First-principles data

r2SCAN run on monoclinic Nb6C5 [C2/m] finished: D_calc = 7.63 g cm⁻³, formation energy with respect to competing phases = -65 meV atom⁻¹, cohesive energy of the solid = 7.67 eV/atom, total density of states (TDOS) at EF = 0.36 per eV per atom
PBEsol run on ThYB2N2 [Amm2] finished: line resistivity at 8 nm linewidth and 300 K (square cross-section) = 15.4 μΩ·cm
r2SCAN run on magnesium carbonate (MgCO3) [R32] finished: maximum thickness-mode coupling k_t² for longitudinal bulk acoustic waves = 0.7 %, maximum longitudinal piezoelectric coefficient d33 = 2.2 pC/N, largest e33 over all crystal orientations = 0.33 C/m2, maximum longitudinal piezoelectric voltage coefficient = 31.3 mV m/N, dh = 0.0 pC/N, largest shear component of the piezoelectric tensor dij = 4.5 pC/N
r2SCAN+rVV10 run on VCuRb2S4 [Fddd] finished: magnetic moment per atom = 0.0 μ_B/atom
r2SCAN run on AlBaGe [P-6m2] finished: cell volume per atom = 28 A^3/atom
r2SCAN run on Co4MgGe6 [I-42m] finished: D_calc = 7.21 g cm⁻³, formation energy with respect to competing phases = 0 meV atom⁻¹, cohesive energy of the solid = 4.11 eV/atom, total density of states (TDOS) at EF = 0.26 per eV per atom
r2SCAN run on Ca2AcHF6 [Imm2] finished: D_calc = 5.25 g cm⁻³, cohesive energy of the solid = 5.34 eV/atom
r2SCAN run on Pd2NiZr [P4/mmm] finished: bulk resistivity at room temperature = 22 μΩ·cm
a learned potential, at 300 K with vibrations, on a structure that the potential relaxed and DFT didn't run on PbSrBa [Pnma] finished: vibrationally corrected equilibrium volume at room temperature (machine learning interatomic potential) = 41.27 A^3/atom
r2SCAN run on ThBaTe2 [P6_3/mmc] finished: cell volume per atom = 36 A^3/atom
r2SCAN run on monoclinic sodium azide (remark: without LO-TO splitting) finished: highest Γ-point phonon frequency = 2189 cm⁻¹
r2SCAN run on BaZnBO3F [P-6] (remark: without LO-TO splitting) finished: highest Γ-point phonon frequency = 1252 cm⁻¹
r2SCAN run on LaCa2AgS4 [Cmmm] finished: static relative permittivity = 26
r2SCAN+rVV10 run on SnTl4S3 [P4/ncc] finished: cell volume per atom = 27 A^3/atom [expt.: volume = 27.26 Å³/atom (diffraction)]
r2SCAN run on GaLaBa2O5 [Pbcm] finished: largest principal value of the r2SCAN BTE lattice thermal conductivity tensor at room temperature = 1.52 W m-1 K-1, phonon mean-free-path at a normalised accumulated thermal conductivity of 0.5 at room temperature (Peierls–Boltzmann equation, r²SCAN) = 12.8 nm, isotopically pure average lattice thermal conductivity at room temperature (r2SCAN, BTE) = 1.43 W m-1 K-1, four-phonon contribution to the total scattering rate of heat-carrying phonons at room temperature (BTE, r2SCAN) = 17 %
r2SCAN run on Al2Pd2Ba [I4/mmm] finished: flat-surface solar absorptance = 29 %, LSPR quality factor −ε′/ε″ (λ = 633 nm) = 1.27, R(633 nm) = 75 %, light transmittance τv of a layer of thickness 10 nm under daylight illumination = 39 %, polarization contrast in reflectance at 633 nm = 1 points, intermediate-to-maximum principal plasma frequency ratio = 1
r2SCAN+rVV10 run on GeN2H4 [Cmc2_1] finished: cell volume per atom = 9 A^3/atom
r2SCAN run on Sn3NaAs4 [R-3m] finished: cell volume per atom = 24 A^3/atom
r2SCAN+rVV10, from the Fermi surface run on Lu5Ni2Sb [I4/mcm] finished: ⟨ħω_p⟩ = 2.11 eV
r2SCAN run on ordered MgIn0.5Ga0.5 [Pmma], no spin finished: cell volume per atom = 21 A^3/atom
a calculation of effective masses (r2SCAN on HSE06's structure, without spin-orbit coupling) run on Li4BeP2 [P-4m2] finished: smallest principal effective mass of holes = 0.35 m_0, highest hole effective mass in any crystal direction = 0.82 m_0, separation ΔE between the top valence band and the next lower band at the hole band edge = 1.54 eV, smallest splitting between the lowest and next conduction bands near the conduction band minimum = 0.00 eV, minimum VB1–VB2 splitting over states near the VBM = 0.00 eV
HSE06 run on PdCs2I3Cl3 [R3m] finished: calculated direct band gap = 1.20 eV
r2SCAN run on ordered MnSe0.5S0.5 [Pmmn] finished: maximum magnetic moment on an individual atom = 4.25 μ_B, magnetization = 0.00 T, magnetic energy difference ΔE = E_other − EFM (lowest-energy other order) = -199 meV per magnetic atom
a calculation of effective masses (r2SCAN on HSE06's structure, without spin-orbit coupling) run on defect chalcopyrite HgAl2Se4 [I-4] finished: smallest principal effective mass of holes = 1.35 m_0, highest hole effective mass in any crystal direction = 1.82 m_0, separation ΔE between the top valence band and the next lower band at the hole band edge = 0.00 eV, smallest splitting between the lowest and next conduction bands near the conduction band minimum = 1.63 eV, minimum VB1–VB2 splitting over states near the VBM = 0.00 eV, average effective mass of the heavier carrier (r2SCAN) = 1.63 m_0
the Bethe-Salpeter equation (on r2SCAN's bands) run on ordered Cs0.5Rb0.5HBr2 [C2/m] finished: BSE-calculated electron–hole binding energy of the lowest-lying spin-singlet exciton = 1.365 eV, energy of the first bright exciton relative to the lowest singlet exciton = 0.000 meV, energy of the first non-dark singlet exciton relative to the lowest singlet = 0.000 meV, first bright exciton's total oscillator strength = 9.98 per nm³, first bright exciton's oscillator strength in its most strongly absorbed polarisation = 29.9 per nm³, energy of the lowest singlet exciton relative to the lowest triplet = 961.7 meV
r2SCAN+D4 run on ZnN4H8Cl2 [C2/m] finished: ΔEf = -0.5 eV/atom
BEEF-vdW run on IrNbB3 [Cmcm], compare: mixture finished: energy of formation ΔEf at the BEEF-vdW level = -0.505 eV/atom, BEEF-vdW ensemble standard deviation of the formation energy = 0.126 eV/atom, spread in the energy relative to the mixture of competing phases = 57 meV atom⁻¹, ensemble probability of stability against decomposition into its competing phases = 41 %
HSE06 run on LaAgCdP2 [P3m1] finished: calculated direct band gap = 1.51 eV
r2SCAN+rVV10 run on TiO(C4O4) [P4] (remark: without LO-TO splitting) finished: highest Γ-point phonon frequency = 1852 cm⁻¹
r2SCAN+rVV10 run on SnAsPS [Pmn2_1] finished: D_calc = 4.63 g cm⁻³, formation energy with respect to competing phases = 48 meV atom⁻¹, cohesive energy of the solid = 3.50 eV/atom
r2SCAN with spin-orbit coupling run on antiperovskite SnSr3O [Pm-3m] finished: r2SCAN+SOC band gap = 0.00 eV
PBEsol run on PtMg5Y [P4/mmm], wavelength: 633, thickness: 10 finished: minimum plasma energy over polarizations = 3.81 eV, R(633 nm) = 51 %, LSPR quality factor −ε′/ε″ (λ = 633 nm) = 0.25, lightness in CIE L*a*b* colour space = 77, CIE a* = 1, colour coordinate b* = -3